First-principles data

r²SCAN+rVV10 predicts that I1 Li1 O6 Ti2 (R3, rhombohedral) has a calculated minimum vertical band gap of 0.612 eV. r2SCAN meta-GGA gives C1 N5 Ti6 (P3̄m1, trigonal) a ρ(300 K) of 20.4 micro-ohm cm. PET-OMAD-S (machine-learned potential) gives CsKS (P4/nmm) an incompressibility of 18 GPa. r2SCAN meta-GGA predicts that Cd1 Mg2 O1 S2 (Cm, monoclinic) has a calculated band gap Eg of 1.23 eV. PBEsol on HSE06 bands+SOC gives B3 MgSe (remark: doubtful: a label or description may not fit the structure that was computed) a Tr(μh)/3 at room temperature of 15.23 cm² V⁻¹ s⁻¹. r2SCAN meta-GGA gives BeHgZn2S4 (R3m) a formation energy from the elements of -0.79 eV per atom. optB86b-vdW predicts that As1 Ga4 Sb3 (P3m1, trigonal) has a calculated band gap Eg of 0.00 eV. As measured, GaAs0.25Sb0.75 (alloy, F-43m) has a band gap of 0.68 eV (polycrystal, 300 K, optical). PBEsol+D3(BJ) gives RbAg2CuS2 (I4/mmm) a wavenumber of the lowest-lying optical phonon at the Brillouin zone centre (negative if imaginary) of -59.70 1/cm. WC gives Ba1 Cr1 O6 Sr1 Ta1 (F4̄3m, cubic) (remark: not the ground state) a largest on-site spin moment of 2.564 μ_B. HSE06 hybrid DFT predicts that B2 CoAl (Pm3̄m, cubic) (under +3% shear between [001] and [110]) has a wavenumber of the lowest-lying optical phonon at the Brillouin zone centre (negative if imaginary) of 319.3 1/cm. PET-OMAD-S (machine-learned potential) predicts that InAl2NAs2 (P3m1) (-3% biaxial strain in the (0001) plane) has a ΔE vs. the undeformed cell of 19.54 meV per atom and an average in-plane stress (σxx + σyy)/2 (tensile > 0) of -5.317 GPa. TM predicts that Lu1 Mo5 (P4/mmm, tetragonal) has an average volume per atom of 16.9 Å³ per atom. PET-OMat-S (machine-learned potential) gives Al1 Cu1 Ni1 Zr1 (P6₃mc, hexagonal) a stiffness matrix element C44 of 57.34 GPa, a νH of 0.303, a longitudinal sound speed in the polycrystalline material of 5.703 km s⁻¹, an aggregate shear-wave velocity VS of 3.029 km s⁻¹ and a Debye temperature from elastic wave velocities of 408.0 K. PBEsol+SOC predicts that Co5 Mn1 (P6̄2m, hexagonal) (remark: doubtful) has a density of states within about 0.2 eV of the Fermi energy of 1.211 states/eV per atom, a largest on-site spin moment of 2.017 μ_B and a largest absolute orbital contribution to an atom's magnetic moment of 0.049 μ_B. r2SCAN meta-GGA predicts that Ag6TaNbS8 (P-4m2) has a CBM effective mass of 1.46 mₑ. MS-PBEl gives Cd1 Cu2 S2 Se2 Ti1 (C2, monoclinic) a CBM effective mass of 0.85 mₑ. HSE06 hybrid DFT predicts that Ga2 Sb1 Se4 (I4/m, tetragonal) has a formation energy from the elements of -0.41 eV per atom. r2SCAN meta-GGA gives AgSO3 (P21/m) a wavenumber of the lowest-lying optical phonon at the Brillouin zone centre (negative if imaginary) of -487.8 1/cm. r²SCAN+D3(BJ) predicts that Hf1 In4 O8 (C2/m, monoclinic) has a formation energy from the elements of -2.22 eV per atom. DFT (PBEsol) gives wurtzite BeO (+2.4% [11̄00] uniaxial strain) an average volume per atom of 7.0 Å³ per atom. Experiment gives unstrained BeO (P63mc) a volume of 6.90 Å³/atom (diffraction). MN15-L gives TiO2 (P3221) a calculated minimum vertical band gap of 4.634 eV. Measurements on TiO2 (anatase, I41/amd) find a smallest direct gap of 3.5 eV. HSE06 hybrid DFT predicts that Hf1 O3 Sr1 (R3̄, rhombohedral) has a calculated band gap Eg of 6.22 eV. In experiments on Hf1 O3 Sr1 (cubic perovskite, Pm-3m), the band gap is 6.1 eV. DD-PBE0 predicts that NiAs-type MgS has a calculated band gap Eg of 4.85 eV. DFT (PBEsol) predicts that beta-Ge₃N₄ (P6₃/m, hexagonal) ((101̄0)-plane biaxial strain: -3%) has an average volume per atom of 11.9 Å³ per atom.